Simulation summary

## SrCa2O3 (space group P-3m1, no. 164), 4 GPa
PET-OMat-S (machine-learned potential) results
mean atomic volume: 14.7 Å^3/atom

## titanium nitride (TiN), +1% (001) biaxial strain
GGA-PBEsol results
mean atomic volume: 9.4 Å^3/atom
observed: unstrained TiN (Fm-3m): volume 9.49 Å³/atom (diffraction)

## BaSeSO6 (space group R3, no. 146)
r2SCAN+D3(BJ) results
mean atomic volume: 22.0 Å^3/atom

## PtNiCu6 (space group P4/mmm, no. 123)
r²SCAN results
mean atomic volume: 11.8 Å^3/atom